Compound  Space group  Case  experimental value  Method  Remark  Result
C11H13ClN2O  No. 2  uniaxially strained by +1% along [100]  -  HSE06+D3  -  calculated bandgap energy 4.19 eV
K2TaRuO6  No. 225  -  -  DFT-PBEsol  not the ground state; doubtful  VRH shear modulus G 121.1 GPa; Young's modulus (Voigt–Reuss–Hill average) 301.1 GPa; elastic stiffness coefficient c11 428.5 GPa; elastic stiffness coefficient c12 78.46 GPa; elastic stiffness coefficient c44 94.30 GPa; Hill-averaged Poisson ratio 0.243
Mg4RhPd2Ag  R-3m  +2% biaxial strain in the (0001) plane  -  DFT-PBEsol  -  N(E) within ~0.2 eV of E_F 0.429 states/eV per atom; strain energy per atom 8.135 meV per atom; mean in-plane normal stress in the tension-positive convention 4.048 GPa
PuPd2Si2  No. 139  +2.4% biaxial strain parallel to (110), zero out-of-plane strain  -  DFT-PBEsol  -  magnetic moment 0.00 μB per atom
La3Te4  No. 220  uniaxially strained by +1% along [110]  unstrained La3Te4 (I-43d): volume 31.79 Å³/atom (diffraction)  DFT-r2SCAN  -  volume 32.9 A^3/atom
Mg3ScTe4  No. 65  -  -  DFT-PBEsol  -  N(E) within ~0.2 eV of E_F 0.523 states/eV per atom
PbHg2Te3  No. 164  under 2 GPa  -  DFT-PBEsol  -  N(E) within ~0.2 eV of E_F 0.340 states/eV per atom
Ca8Ni3Pt  No. 6  -2.4% strain along the [001] axis, no transverse cell relaxation  -  v2-sregTM  -  calculated bandgap energy 0.00 eV